Simulation summary

As3N5 (Imm2, no. 44) | r2SCAN+rVV10 | harmonic mean of the directional hole effective masses: 1.397 m₀
NiCoFe (Imm2, no. 44) | EAM (force field) | incompressibility: 156 GPa; vs expt.: NiCoFe (alloy, Fm-3m): bulk modulus = 177 GPa (from single-crystal sound velocities)